Computed values

Task: estimate the r²SCAN+rVV10 result for CdAlBiTe [R3m].
Answer: volumetric mass density 5.80 g/cm³, crystal binding energy relative to isolated atoms 2.58 eV per atom and Fermi-level density of states 0.193 per eV per atom

Q: What does DFT-r2SCAN give for Y2FeC2 [Pnma]?
A: The largest atomic magnetic moment is 1.91 μ_B, the magnetisation μ_0M is 0.10 T, the abs(P(E_F)) is 6 % and the energy change from FM to the most stable non-FM ordering is -76 meV per magnetic atom.

Task: estimate the derived from Eliashberg theory (on r²SCAN's linear response, with PBEsol's spin-orbit correction) result for Hf2N (dihafnium nitride) [No. 58].
Answer: J_d (clean limit) 2.1 MA/cm²

Q: What does the Bethe-Salpeter equation for an X-ray absorption spectrum (on r²SCAN's bands) give for rhombohedral barium cerate [No. 167]?
A: The Bethe–Salpeter O 1s photoabsorption cross section at the lowest-energy peak is 1.50 Mb.

Q: What does r²SCAN+U, quasi-harmonic to first order give for FeOF (iron oxyfluoride) [No. 84]?
A: The c-axis thermal expansion coefficient at 300 K (r2SCAN+U) is 8.8 ×10⁻⁶ K⁻¹.

Q: What does DFT-r2SCAN give for Ba2OTe [P4/nmm]?
A: The volumetric mass density is 5.37 g/cm³, the energy relative to the most stable decomposition products is -46 meV/atom and the crystal binding energy relative to isolated atoms is 4.78 eV per atom.

Task: estimate the DFT-r2SCAN result for Rb6AlSb3 [No. 11].
Answer: magnetization M 0.0 μB/atom

Q: What does DFT-HSE06 give for Al2Te4O11 [Pc]?
A: The calculated smallest direct gap is 4.19 eV, the calculated band gap with SOC is 4.05 eV, the volumetric mass density is 5.02 g/cm³ and the energy relative to the most stable decomposition products is 0 meV/atom.

Task: estimate the B3LYP result for Ba2HfO4 [I4/mmm].
Answer: E_form -3.4 eV per atom

Q: What does Boltzmann equation in r²SCAN+U give for fayalite (iron orthosilicate)?
A: The wave-like tunneling fraction of the lattice thermal conductivity at 300 K from the Boltzmann transport equation with r2SCAN+U is 14.09 % and the average phonon linewidth-to-frequency ratio at 300 K from the Boltzmann transport equation with r2SCAN+U is 3.17 %.

Q: What does DFT-r2SCAN give for Ti6RhGa5 [No. 123]?
A: The E_form is -0.6 eV per atom.

Q: What does Meep, on r²SCAN give for LaPtCd [No. 63]?
A: The extinction ratio of the wire grid at 248 nm is 22.5 dB and the pass-axis transmittance of the wire grid at 248 nm is 45 %.

Task: estimate the a calculation of effective masses (r²SCAN on HSE06's structure, without spin-orbit coupling) result for GeSe2 (germanium diselenide) [No. 122].
Answer: electron effective mass for density of states calculations 1.37 m_0, valence-band DOS effective mass 0.89 m_0, average hole effective mass 0.87 m_0, smallest vertical gap to the next band up among states near the conduction band edge 0.00 eV, minimum directional electron effective mass 0.72 m_0 and heaviest principal electron mass 1.10 m_0

Q: What does r²SCAN+rVV10 give for beta-ZnP2 [P21/c]?
A: The magnetization M is 0.0 μB/atom.

Task: estimate the DFT-r2SCAN result for La2Zr2O5S2 [No. 139].
Answer: compression modulus 128 GPa

Q: What does r²SCAN+rVV10 give for Cs2HgGeTe4 [I-42m]?
A: The volumetric mass density is 5.74 g/cm³, the energy relative to the most stable decomposition products is 1 meV/atom and the crystal binding energy relative to isolated atoms is 2.69 eV per atom.

Task: estimate the r²SCAN+rVV10 result for CuZnAuSiTe4 [I-4].
Answer: magnetization M 0.0 μB/atom

Q: What does DFT-r2SCAN give for calcite-type scandium borate?
A: The average volume per atom is 10 Å³/atom.
Experimentally, it has a volume of 9.93 Å³/atom (diffraction).

Task: estimate the r²SCAN+rVV10 result for the (110) face of SrAl2O4 (strontium aluminate) [No. 5].
Answer: surface energy 1.6 J/m²

Task: estimate the DFT-HSE06 result for chernovite-(Y) (yttrium arsenate).
Answer: calculated bandgap energy 6.1 eV

Q: What does r²SCAN+rVV10 give for Sc3Sb2Se [No. 164]?
A: The magnetization M is 0.0 μB/atom.

Task: estimate the HSE06, on the structure from r²SCANh result for CaV2O6 (calcium metavanadate) [No. 12].
Answer: optical dielectric constant ε_∞ calculated with HSE06 3.47

Q: What does r²SCAN+rVV10 give for Th4GeAs3 [No. 65]?
A: The E_form is -1.5 eV per atom.

Q: What does phonons alone in r²SCAN, at 300 K give for Y2Pd2Al [No. 15]?
A: The electron MFP at 300 K from r²SCAN is 4.1 nm.